* LaTaO4 in C2/m: MACE-MPA-0+D3(BJ) (machine-learned potential) volume 16.7 Å³ per atom; vs expt.: LaTaO4 (Cmc21): volume 13.61 Å³/atom (diffraction)
* orthorhombic ordered Zr0.5Ti0.5PtSi in Pmn21, No. 31: PBEsol volume 15.3 Å³ per atom
* monoclinic NbTaScYO8 in P2, No. 3: PBEsol volume 11.9 Å³ per atom
* MgO: AM05 volume 9.6 Å³ per atom; vs expt.: volume 9.44 Å³/atom (diffraction)
* monoclinic Ni4CoFeB6 in Cm, No. 8: PET-OMat-S (machine-learned potential) volume 8.0 Å³ per atom
* tetragonal GaZnMgCuS4 in I-4, No. 82: SevenNet-0 (machine-learned potential) volume 20.3 Å³ per atom
* tetragonal Co2HfSi in P4/mmm, No. 123: PBEsol volume 12.6 Å³ per atom
* AuPdZn2 in Fm-3m: PET-OMat-S (machine-learned potential) volume 15.3 Å³ per atom